DFT results

Crystal	Symmetry	System	Method	Result	expt.
Na5BrI4	I4/mmm	-	r²SCAN	mean electron effective mass 0.30 m_e	-
SrAg2GeS3Se	P1	-	PBEsol	formation energy -0.74 eV/atom	-
ZnSnP2	P-4m2	8 GPa	r²SCAN	mean lattice thermal conductivity at 300 K 57.05 W/(m K); lattice thermal conductivity across the c axis at 300 K 59.37 W/(m K); lattice thermal conductivity along the c axis at 300 K 52.40 W/(m K); mean lattice thermal conductivity at 300 K with a single isotope of each element 69.91 W/(m K)	ZnSnP2 (I-42d) at ambient pressure: thermal conductivity 4.2 W/(m K) (polycrystal, 300 K, flash thermal diffusivity)
MgGe5	P-62m	-	HSE06	theoretical band gap 0.00 eV	-